Calculated properties

monoclinic CrGa5Mn4Li5Te15 in Cm, no. 8, temperature: 300 by Boltzmann equation in r2SCAN → average phonon linewidth-to-frequency ratio at 300 K from the Boltzmann transport equation with r2SCAN 2.14 %
ZnGa2SnN4 in Pmn21, temperature: 300 by r2SCAN → highest principal lattice thermal conductivity (LTC) at 300 K from an r2SCAN phonon BTE calculation 70.23 W m⁻¹ K⁻¹, isotope-pure κ_ph at T = 300 K, averaged over directions (BTE, r2SCAN) 74.79 W m⁻¹ K⁻¹, fractional four-phonon contribution to the inverse lifetime of heat-carrying phonons at 300 K from Boltzmann transport theory at the r2SCAN level 4.0 %, phonon MFP at 50% of cumulative κ_L at 300 K from the Boltzmann transport equation with r2SCAN 428.4 nm, lattice thermal conductivity along the a axis at 300 K from the Boltzmann transport equation with r2SCAN 68.01 W m⁻¹ K⁻¹, lattice contribution to the thermal conductivity along b at 300 K (Boltzmann transport, r2SCAN meta-GGA) 62.37 W m⁻¹ K⁻¹
trigonal SnAu3Sc3Ge2 in P3m1, no. 156 by SCAN → formation energy per atom -0.99 eV per atom
monoclinic Co2Ni4KRbO12 in C2/m, no. 12 by r2SCAN+U → mass per unit volume 4.22 g/cm³, decomposition energy ΔE_d (compound minus competing phases) 0 meV/atom
cubic HgCaSi(100) surface in F-43m, no. 216 by r2SCAN → surface formation energy 0.59 J m-2
NaGaGeSe4 in I-4 by r2SCAN+rVV10 → shear modulus 12 GPa, E 31 GPa
cubic SnBaO3 in Pm-3m, no. 221 by r2SCAN → r2SCAN electronic dielectric constant 4.35; vs measured: electronic permittivity = 4.3 (cubic perovskite, single crystal, 300 K, spectroscopic ellipsometry)
monoclinic PdBr2 in P21/c, no. 14 by r2SCAN → mean atomic volume 28.0 Å3/atom; vs measured: PdBr2 (C2/c): volume = 27.39 Å³/atom (diffraction)
orthorhombic MnMgB4 in Cmmm, no. 65 by r2SCAN → magnetic moment per atom 0.00 Bohr magnetons per atom
Cs3Al3OSe4S in P-1 by r2SCAN → mean atomic volume 32.9 Å3/atom
BeGaAsTe in P3m1 by r2SCAN+rVV10 → low-frequency dielectric constant 10.6
orthorhombic AlLaN2 in Pbca, no. 61 by HSE06 → formation energy per atom -1.36 eV per atom
monoclinic Sn15Au2Ba2 in C2/m, no. 12 by r2SCAN → mean atomic volume 35.5 Å3/atom
orthorhombic LaSiAsPH(110) surface in Pca21, no. 29 by r2SCAN → ionisation energy 4.51 eV
orthorhombic SrScO4B in Pnma, no. 62 by HSE06 → mean atomic volume 12.5 Å3/atom
orthorhombic Mo2ZnO4 in Pnma, no. 62 by r2SCAN+U → mean atomic volume 12.0 Å3/atom